DFT-r2SCAN predicts that PdCoSn (P4/nmm) (remark: doubtful) has a mean atomic volume of 16.5 Å^3/atom.

DFT-r2SCAN predicts that MnIn12 (Im-3) (at 1 GPa) has a mean atomic volume of 24.5 Å^3/atom.

DFT-r2SCAN predicts that AlSiO3 (P-31m) (+2% uniaxial strain along [1-100]) has a mean atomic volume of 10.9 Å^3/atom.

MACE-MPA-0+D3(BJ) (machine-learned potential) predicts that Sr4PBiSe (I4mm) has a mean atomic volume of 36.0 Å^3/atom.

PET-OMat-S (machine-learned potential) predicts that K$_2$TeCl$_4$I$_2$ (I4/mmm) has a mean atomic volume of 36.6 Å^3/atom.

r2SCAN+D3(BJ) predicts that MgAu$_2$F$_{12}$ (P$\bar{4}$m2) has a mean atomic volume of 15.0 Å^3/atom.

LAK gives Ga$_4$N$_2$AsSb (P3m1) a mean atomic volume of 19.0 Å^3/atom.

HSE06+D3 predicts that Ca2PbCl6 (P-31m) (-1.5% biaxial strain in the (0001) plane) has a mean atomic volume of 29.4 Å^3/atom.

DFT-PBEsol predicts that NbPt$_2$Co (P4/mmm) has a mean atomic volume of 14.2 Å^3/atom.

PET-MAD-S 1.6 (machine-learned potential) predicts that La$_4$Zn$_2$Ga (R$\bar{3}$m) has a mean atomic volume of 29.2 Å^3/atom.

DFT-PBEsol predicts that KBa2BiO5 (Immm) has a mean atomic volume of 18.5 Å^3/atom.

DFT-HSE06 predicts that Ga4Al3P4As3 (Imm2) has a mean atomic volume of 21.5 Å^3/atom.

r2SCAN+D4 predicts that GaSCl (Amm2) (+1.5% biaxial strain in the (001) plane) has a mean atomic volume of 26.6 Å^3/atom.

DFT-HSE06 predicts that SrAu$_4$In$_2$ (I4/mmm) has a mean atomic volume of 21.6 Å^3/atom.

rev-vdW-DF2 gives SnBiTe$_3$ (P2$_1$/m) a mean atomic volume of 33.2 Å^3/atom.

DFT-PBEsol predicts that BaSn (R$\bar{3}$m) has a mean atomic volume of 38.9 Å^3/atom. Experimentally, BaSn (Cmcm) has a volume of 38.53 Å³/atom (diffraction).

DFT-PBEsol gives Sc$_2$SiSe (R$\bar{3}$m) a mean atomic volume of 19.8 Å^3/atom.

BEEF-vdW predicts that In2Ga3P4Sb (R3m) (-1.5% uniaxial strain along [11-20]) has a mean atomic volume of 25.0 Å^3/atom.

r2SCAN+rVV10 predicts that mitrofanovite Pt3Te4 (R-3m) has a mean atomic volume of 23.8 Å^3/atom. When it is measured, the volume is 23.21 Å³/atom (diffraction).

OFR2 gives TiPdGe (Pnma) (at 10 GPa) a mean atomic volume of 14.5 Å^3/atom. Experimentally, TiPdGe (P-62m) at ambient pressure has a volume of 15.52 Å³/atom (293 K, diffraction).

DFT-PBEsol gives Ti$_2$Rh$_4$NiPd (Cmmm) a mean atomic volume of 13.4 Å^3/atom.

DFT-r2SCAN gives Sc$_6$Zn$_5$Al (Cmmm) a mean atomic volume of 18.7 Å^3/atom.

DFT-PBEsol predicts that Ga$_5$P$_3$As$_2$ (C2) has a mean atomic volume of 21.1 Å^3/atom.

PET-OMAD-S+D3(BJ) (machine-learned potential) gives Sb$_2$STe$_2$ (Cm) (at 6 GPa) a mean atomic volume of 23.7 Å^3/atom.